First-principles data

MnB4 [P21/c] / LDA / isotropic shear modulus: 259 GPa / isotropic Young's modulus: 604 GPa / isotropic Poisson's ratio: 0.168 / elastic constant C11: 576 GPa / elastic constant C12: 102 GPa / elastic constant C13: 118 GPa
Ni3P [I-4] / PBE+U / isotropic shear modulus: 48.8 GPa / isotropic Young's modulus: 133 GPa / isotropic Poisson's ratio: 0.365 / elastic constant C11: 228 GPa / elastic constant C12: 135 GPa / elastic constant C13: 129 GPa
marcasite-type FeSe2 / HSEsol / isotropic shear modulus: 109 GPa / isotropic Young's modulus: 255 GPa / isotropic Poisson's ratio: 0.166 / elastic constant C11: 275 GPa / elastic constant C12: 40.8 GPa / elastic constant C13: 78.9 GPa
cubic AsB / HSE06 / isotropic shear modulus: 139 GPa / isotropic Young's modulus: 317 GPa / isotropic Poisson's ratio: 0.137 / elastic constant C11: 296 GPa / elastic constant C12: 70.5 GPa / elastic constant C13: 70.5 GPa [expt.: shear modulus = 128 GPa (cubic), Young's modulus = 388 GPa (cubic, single crystal), Poisson's ratio = 0.22 (cubic), C11 = 285 GPa (zinc blende, single crystal, surface acoustic waves and picosecond ultrasonics), C12 = 79.5 GPa (cubic, single crystal, 298 K)]
BiCuOSe [P4/nmm] / r²SCAN+D3 / isotropic shear modulus: 37.1 GPa / isotropic Young's modulus: 98.0 GPa / isotropic Poisson's ratio: 0.322 / elastic constant C11: 163 GPa / elastic constant C12: 69.9 GPa / elastic constant C13: 66.2 GPa [expt.: Young's modulus = 76.5 GPa (tetragonal, ZrSiCuAs type), Poisson's ratio = 0.25 (298 K)]
Ti2InC [P63/mmc] / r²SCANh / isotropic shear modulus: 111 GPa / isotropic Young's modulus: 265 GPa / isotropic Poisson's ratio: 0.192 / elastic constant C11: 320 GPa / elastic constant C12: 74.4 GPa / elastic constant C13: 57.5 GPa
cubic AlSb / HSE06 / isotropic shear modulus: 33.0 GPa / isotropic Young's modulus: 82.9 GPa / isotropic Poisson's ratio: 0.254 / elastic constant C11: 87.1 GPa / elastic constant C12: 40.5 GPa / elastic constant C13: 40.5 GPa [expt.: shear modulus = 31.1 GPa (zincblende, isotropic polycrystal average), Young's modulus = 83 GPa (polycrystal, 298 K), Poisson's ratio = 0.33 (zincblende), C11 = 89.39 GPa (sphalerite, 300 K, ultrasonic wave propagation), C12 = 43.41 GPa (zinc blende, 300 K)]
yttrium aluminum garnet (Al5O12Y3) / r²SCAN / isotropic shear modulus: 114 GPa / isotropic Young's modulus: 284 GPa / elastic constant C11: 338 GPa / elastic constant C12: 114 GPa / elastic constant C13: 114 GPa / elastic constant C33: 338 GPa [expt.: shear modulus = 114 GPa (garnet), Young's modulus = 283 GPa (single crystal, 295 K, from measured single-crystal elastic constants), C11 = 328.1 GPa (single crystal), C12 = 110.7 GPa (garnet, single crystal, 298 K)]
forsterite (Mg2O4Si) [Pnma] / BLYP / isotropic shear modulus: 69.7 GPa / isotropic Young's modulus: 174 GPa / isotropic Poisson's ratio: 0.245 / elastic constant C11: 178 GPa / elastic constant C12: 64.2 GPa / elastic constant C13: 54.3 GPa [expt.: shear modulus = 81.6 GPa (300 K), Young's modulus = 201 GPa (orthorhombic, 293 K, polycrystal average from single-crystal data), Poisson's ratio = 0.242 (forsterite)]
EuGe3Ir [I4mm] / RPBE / isotropic shear modulus: 40.1 GPa / isotropic Young's modulus: 104 GPa / isotropic Poisson's ratio: 0.297 / elastic constant C11: 150 GPa / elastic constant C12: 42.1 GPa / elastic constant C13: 59.7 GPa
spinel Fe2MnO4 / optB86b-vdW / isotropic shear modulus: 48.9 GPa / isotropic Young's modulus: 133 GPa / isotropic Poisson's ratio: 0.362 / elastic constant C11: 204 GPa / elastic constant C12: 139 GPa / elastic constant C13: 139 GPa
Fe4LaSb12 [Im-3] / r²SCAN+D4 / isotropic shear modulus: 66.4 GPa / isotropic Young's modulus: 155 GPa / isotropic Poisson's ratio: 0.169 / elastic constant C11: 196 GPa / elastic constant C12: 19.4 GPa / elastic constant C13: 19.4 GPa [expt.: shear modulus = 57 GPa (skutterudite, 298 K, 99% dense), Young's modulus = 141 GPa (skutterudite, 298 K, 99% dense), Poisson's ratio = 0.23 (skutterudite, 298 K, 99% dense)]
RbTiO(PO4) [Pna21] / LDA / isotropic shear modulus: 57.6 GPa / isotropic Young's modulus: 143 GPa / isotropic Poisson's ratio: 0.243 / elastic constant C11: 177 GPa / elastic constant C12: 43.8 GPa / elastic constant C13: 49.9 GPa
Mg2Pb [Fm-3m] / RPBE / isotropic shear modulus: 21.4 GPa / isotropic Young's modulus: 52.5 GPa / isotropic Poisson's ratio: 0.228 / elastic constant C11: 55.6 GPa / elastic constant C12: 20.4 GPa / elastic constant C13: 20.4 GPa [expt.: shear modulus = 28.3 GPa, Young's modulus = 68.2 GPa, Poisson's ratio = 0.21, C11 = 71.7 GPa, C12 = 22.1 GPa]
B4 OZn / MS2 / isotropic shear modulus: 41.7 GPa / isotropic Young's modulus: 115 GPa / isotropic Poisson's ratio: 0.375 / elastic constant C11: 214 GPa / elastic constant C12: 131 GPa / elastic constant C13: 116 GPa [expt.: shear modulus = 45.5 GPa (single crystal, 298 K), Young's modulus = 124 GPa (wurtzite), Poisson's ratio = 0.35, C11 = 209.7 GPa (single crystal), C12 = 117.7 GPa (300 K), C13 = 105.1 GPa (single crystal)]
zircon ErO4V / r²SCAN / isotropic shear modulus: 57.5 GPa / isotropic Young's modulus: 153 GPa / isotropic Poisson's ratio: 0.330 / elastic constant C11: 274 GPa / elastic constant C12: 54.9 GPa / elastic constant C13: 93.5 GPa [expt.: C11 = 256.6 GPa (Brillouin scattering), C12 = 53 GPa (Brillouin scattering), C13 = 79 GPa (Brillouin scattering)]
rock-salt SrTe [Fm-3m] / HSEsol / isotropic shear modulus: 22.9 GPa / isotropic Young's modulus: 56.8 GPa / isotropic Poisson's ratio: 0.241 / elastic constant C11: 87.4 GPa / elastic constant C12: 11.1 GPa / elastic constant C13: 11.1 GPa
α-Sc / AM05 / isotropic shear modulus: 34.1 GPa / isotropic Young's modulus: 85.1 GPa / isotropic Poisson's ratio: 0.249 / elastic constant C11: 106 GPa / elastic constant C12: 38.6 GPa / elastic constant C13: 28.4 GPa [expt.: shear modulus = 29.4 GPa (α, hcp, 300 K), Young's modulus = 74.4 GPa (CRC handbook value), Poisson's ratio = 0.279 (hcp, α, 298 K), C11 = 99.3 GPa (hcp, single crystal, 298 K), C12 = 39.7 GPa (single crystal), C13 = 29.4 GPa (hcp, single crystal, 298 K)]
CuAu-type IrNb / AM05 / isotropic shear modulus: 118 GPa / isotropic Young's modulus: 310 GPa / isotropic Poisson's ratio: 0.319 / elastic constant C11: 479 GPa / elastic constant C12: 144 GPa / elastic constant C13: 212 GPa [expt.: Young's modulus = 268 GPa (L1_0)]
CCr2Ge MAX phase / LDA / isotropic shear modulus: 95.6 GPa / isotropic Young's modulus: 253 GPa / isotropic Poisson's ratio: 0.321 / elastic constant C11: 352 GPa / elastic constant C12: 174 GPa / elastic constant C13: 168 GPa [expt.: shear modulus = 80 GPa (211 MAX phase), Young's modulus = 245 GPa, Poisson's ratio = 0.29 (ultrasound)]
Ga5Gd3O12 [Ia-3d] / r²SCANh / isotropic shear modulus: 89.7 GPa / isotropic Young's modulus: 231 GPa / isotropic Poisson's ratio: 0.285 / elastic constant C11: 294 GPa / elastic constant C12: 121 GPa / elastic constant C13: 121 GPa [expt.: shear modulus = 88.3 GPa (garnet, 298 K, Hill average of single-crystal stiffnesses), Young's modulus = 222 GPa (garnet), Poisson's ratio = 0.281 (garnet, single crystal, 298 K, Hill average of single-crystal constants, adiabatic, ultrasonic pulse), C11 = 285.7 GPa (ultrasonic velocities), C12 = 116.01 GPa (garnet, single crystal, 293 K)]
B3Ca4GdO10 [Cm] / HSE06 / isotropic shear modulus: 45.2 GPa / isotropic Young's modulus: 119 GPa / isotropic Poisson's ratio: 0.310 / elastic constant C11: 172 GPa / elastic constant C12: 65.5 GPa / elastic constant C13: 79.5 GPa
wurtzite CdS [P63mc] / SCAN / isotropic shear modulus: 17.2 GPa / isotropic Young's modulus: 47.2 GPa / isotropic Poisson's ratio: 0.372 / elastic constant C11: 85.8 GPa / elastic constant C12: 53.3 GPa / elastic constant C13: 45.8 GPa [expt.: shear modulus = 15 GPa (hexagonal, 293 K, polycrystal average from single-crystal data), Young's modulus = 42 GPa (hexagonal, 293 K, polycrystal average from single-crystal data), Poisson's ratio = 0.38 (hexagonal, polycrystal, 293 K), C11 = 90.7 GPa, C12 = 58.1 GPa (hexagonal, single crystal, constant electric field), C13 = 47.9 GPa (hexagonal, single crystal, 293 K, ultrasonic)]
rock-salt BrLi [Fm-3m] / vdW-DF2 / isotropic shear modulus: 14.7 GPa / isotropic Young's modulus: 37.1 GPa / isotropic Poisson's ratio: 0.259 / elastic constant C11: 38.3 GPa / elastic constant C12: 19.3 GPa / elastic constant C13: 19.3 GPa [expt.: shear modulus = 15.06 GPa (rock salt, 295 K, Hill average of single-crystal elastic constants, ultrasonic pulse), Young's modulus = 37.67 GPa (NaCl structure, polycrystal, 298 K, Voigt-Reuss-Hill average of single-crystal constants, from single-crystal elastic constants), Poisson's ratio = 0.267 (single crystal, 300 K), C11 = 39.2 GPa (300 K), C12 = 18.8 GPa (single crystal, 298 K)]
Al2Ca3O12Si3 garnet / AM05 / isotropic shear modulus: 100 GPa / isotropic Young's modulus: 248 GPa / isotropic Poisson's ratio: 0.238 / elastic constant C11: 300 GPa / elastic constant C12: 87.2 GPa / elastic constant C13: 87.2 GPa [expt.: shear modulus = 106.9 GPa (grossular garnet, 300 K, isotropic average), Poisson's ratio = 0.24 (grossular, isotropic mean value for mineral), C11 = 318.9 GPa (grossular garnet, single crystal, 300 K), C12 = 91.2 GPa (grossular, garnet, single crystal, 298 K, 99 mol% grossular)]
rock-salt BaS / B3LYP / isotropic shear modulus: 24.9 GPa / isotropic Young's modulus: 62.1 GPa / isotropic Poisson's ratio: 0.245 / elastic constant C11: 85.5 GPa / elastic constant C12: 18.2 GPa / elastic constant C13: 18.2 GPa
D88 Si3Ti5 / BLYP / isotropic shear modulus: 79.7 GPa / isotropic Young's modulus: 197 GPa / isotropic Poisson's ratio: 0.235 / elastic constant C11: 244 GPa / elastic constant C12: 99.0 GPa / elastic constant C13: 50.1 GPa [expt.: shear modulus = 96 GPa (single crystal, Hill average of elastic constants measured by resonance), Young's modulus = 225 GPa (Mn5Si3 type), Poisson's ratio = 0.22 (hexagonal D88 (Mn5Si3 type), single crystal, derived from measured single-crystal elastic constants), C11 = 285 GPa (hexagonal Si3Ti5, 298 K), C12 = 106 GPa (single crystal, rectangular parallelepiped resonance), C13 = 53.4 GPa (single crystal, rectangular parallelepiped resonance)]
orthorhombic CaGeO3 perovskite / LDA / isotropic shear modulus: 114 GPa / isotropic Young's modulus: 288 GPa / isotropic Poisson's ratio: 0.263 / elastic constant C11: 335 GPa / elastic constant C12: 129 GPa / elastic constant C13: 128 GPa [expt.: shear modulus = 109.5 GPa (ultrasonic interferometry with synchrotron X-rays)]
AlB2-type B2Ta / vdW-DF-cx / isotropic shear modulus: 202 GPa / isotropic Young's modulus: 499 GPa / isotropic Poisson's ratio: 0.234 / elastic constant C11: 606 GPa / elastic constant C12: 144 GPa / elastic constant C13: 215 GPa [expt.: shear modulus = 228 GPa (powder), Young's modulus = 478 GPa (ceramic, 298 K, extrapolated to zero porosity)]
sillenite Bi12GeO20 / revPBE+D3 / isotropic shear modulus: 34.7 GPa / isotropic Young's modulus: 87.4 GPa / isotropic Poisson's ratio: 0.258 / elastic constant C11: 126 GPa / elastic constant C12: 27.4 GPa / elastic constant C13: 27.4 GPa [expt.: shear modulus = 32 GPa, Young's modulus = 82 GPa, Poisson's ratio = 0.28, C11 = 128 GPa (single crystal, 300 K), C12 = 30.5 GPa (single crystal, 300 K)]
scheelite-type BaMoO4 [I4_1/a] / vdW-DF-cx / isotropic shear modulus: 25.4 GPa / isotropic Young's modulus: 67.2 GPa / isotropic Poisson's ratio: 0.321 / elastic constant C11: 96.7 GPa / elastic constant C12: 56.6 GPa / elastic constant C13: 44.2 GPa
C2SiTi3 [P6_3/mmc] / HSE06+D3 / isotropic shear modulus: 178 GPa / isotropic Young's modulus: 422 GPa / isotropic Poisson's ratio: 0.187 / elastic constant C11: 443 GPa / elastic constant C12: 102 GPa / elastic constant C13: 124 GPa [expt.: shear modulus = 143.8 GPa, Young's modulus = 320 GPa (approximate value), Poisson's ratio = 0.2]